Compound, Symmetry, System, experimental value, Functional, Remark, Maximum zone-center phonon frequency (no LO-TO splitting) [cm⁻¹]
orthorhombic yttrium scandate, Imma, -, -, PBEsol, without LO-TO splitting, 695
orthorhombic La₆InSn₃, Pmm2, -, -, r2SCAN, doubtful: it relaxed to a cell whose proportions differ from the given one's by over 8%; without LO-TO splitting, 153
rhombohedral Na₄BaP₂, R3̄m, -, -, PET-OMat-S+D3(BJ) (machine-learned potential), without LO-TO splitting, 256
Zn2N, Pnnm, on the lattice of Co2N, -, HSE06, without LO-TO splitting, 746
trigonal Mo₃S₅Te, P31m, in the Hf₃S₅Te lattice, -, rVV10, "doubtful: a control may not isolate what it is meant to, or may not be quite as described; without LO-TO splitting", 374
orthorhombic Cd₃ZnTe₄, Amm2, uniaxially strained by +3% along [100], -, PBE0-1/3, without LO-TO splitting, 164
hexagonal barium nickelate, P6₃mc, uniaxially strained by +3% along [112̄0], -, r2SCAN, doubtful; without LO-TO splitting, 645
orthorhombic In₄AlAs₂Sb₃, Imm2, -, -, PBEsol, without LO-TO splitting, 312
orthorhombic germanium diselenide, C222₁, -, -, r2SCAN, without LO-TO splitting, 295
tetragonal dinickel boride, I4/mcm, -, -, r2SCAN, without LO-TO splitting, 497
chalcostibite copper antimony disulfide, Pnma, uniaxially strained by -2.4% along [010], "CuSbS2 (orthorhombic chalcostibite, Pnma): highest zone-centre phonon = 332 cm⁻¹ (film, Raman spectroscopy)", HSE06, without LO-TO splitting, 356
WRu2Ni, P4/mmm, -2% uniaxial strain along [001], -, MACE-MPA-0 (machine-learned potential), without LO-TO splitting, 211
trigonal CaSn₂, P3̄m1, uniaxially strained by +3% along [112̄0], -, r2SCAN, without LO-TO splitting, 164
In2SnS, I-42d, +0.75% biaxial strain in the (001) plane, -, r2SCAN, without LO-TO splitting, 222
CrB-type YGe, Cmcm, -1.2% uniaxial strain along [100], -, r2SCAN, without LO-TO splitting, 210
orthorhombic Mn₂SnTe₄, Cmmm, -, -, PBEsol, not the ground state; without LO-TO splitting, 171